First-principles data

| crystal | space group | functional | V/N [A^3/atom] | measured |
|---|---|---|---|---|
| GdCuW2O8 | P-1 | r2SCAN+U | 12.6 | volume 12.63 Å³/atom (diffraction) |